First-principles data

crystal, symmetry, case, method, theoretical VBM–CBM gap [eV], experiment
cadmium silicon phosphide chalcopyrite, -, -, r²SCAN+D4, 1.60, band gap 2.2 eV
CoNiCu4 intermetallic, P2/m, -, r2SCAN, 0.00, -
B3CsS5, P1, -, HSE06, 3.47, -
MgCdSSe, Pmm2, at 1 GPa, AM05, 1.68, -
2H-indium(III) arsenide, -, under uniaxial strain of -1.6% in the [0001] direction, SCAN0, 1.42, "InAs (wurtzite, P63mc): band gap 0.48 eV (nanostructure, 10 K, polarized photocurrent spectroscopy)"
yttrium sesquiselenide, P-3m1, -, PBEsol, 1.02, -
zinc tin phosphide, P-4m2, (001)-plane biaxial strain: +1%, PBEsol, 0.47, unstrained ZnSnP2 (I-42d): band gap 1.45 eV (298 K)
zinc-blende InSb, F-43m, -, HSE06, 0.29, "band gap 0.18 eV (sphalerite, at Γ)"
Sr3Sc2Cu2O5S2, I4/mmm, -, HSE06, 3.05, "band gap 3.3 eV (polycrystal, 295 K, diffuse reflectance)"
gallium sesquisulfide, Cm, -, HLE17, 1.88, Ga2S3 (Cc): band gap 2.8 eV
magnesium orthosilicate, P-3m1, (0001)-plane biaxial strain: +1.5%, HSE06, 6.52, "unstrained Mg2SiO4 (forsterite, Pnma): band gap 8.7 eV (300 K, normal-incidence specular reflectance)"
Zr5W intermetallic, C2/m, in the Ta5W lattice, PBEsol, 0.00, -
A15 Nb3Ge, Pm-3n, -1.5% uniaxial strain along [001], HSE06, 0.00, "unstrained Nb3Ge (A15, Pm-3n): band gap 0 eV (a metal, no gap)"
Pb3ZnSnTe5 (lead zinc tin telluride), R3m, -, rev-vdW-DF2, 0.00, -
GdSnC (gadolinium tin carbide), P4/nmm, -, optB86b-vdW+U, 0.00, -
Ba2CdWO6 (barium cadmium tungsten oxide), I4/m, -, HSE06, 4.71, -
WMoIrCo, Pmmm, +1.2% biaxial strain in the (001) plane, r2SCAN, 0.00, -
ordered Sc0.5In0.5WN3, Pm, (100)-plane biaxial strain: -2%, HSE06, 2.45, -
LaAg2Al2 intermetallic, I4/mmm, (110)-plane biaxial strain: -1.5%, HSE06, 0.00, -
vacancy-ordered double perovskite cesium hexaiodoplatinate, -, -, LDA (VWN), 0.60, "band gap 1.3 eV (powder, experimental gap)"
chalcopyrite zinc germanium arsenide, -, -, HSE06, 0.98, band gap 1.15 eV
LaLi4Ag2 intermetallic, I4/mmm, -, SCAN, 0.00, -
CsGaS2, I4/mcm, -, HSE06, 3.79, -
boron nitride, F-43m, "[110], [001] shear strain component = +3%", r2SCAN, 4.88, "unstrained BN (cubic, F-43m): band gap 6.4 eV"
Ir3Cu intermetallic, R-3m, in the Ir3Pt lattice, PBEsol, 0.00, -
TiTa5Pt2 intermetallic, P-4m2, -, HSE06, 0.00, -
InHCl, I4/mmm, at 2 GPa, GW (G0W0 from r²SCAN), 4.15, -
SnSi3, Imm2, +1.6% uniaxial strain along [001], mBEEF, 0.51, -
BaMg2Cu2 intermetallic, I4/mmm, under uniaxial strain of -1.5% in the [001] direction, HSE06, 0.00, -
AuInTe2 (gold indium telluride), P-4m2, -, r2SCAN, 0.00, -
Mn3Pt, Pm-3m, -, optB86b-vdW, 0.00, "Mn3Pt (cubic L1_2, Pm-3m): band gap 0 eV (metallic, no gap)"
AlGeP, P3m1, -, HSE06, 1.29, -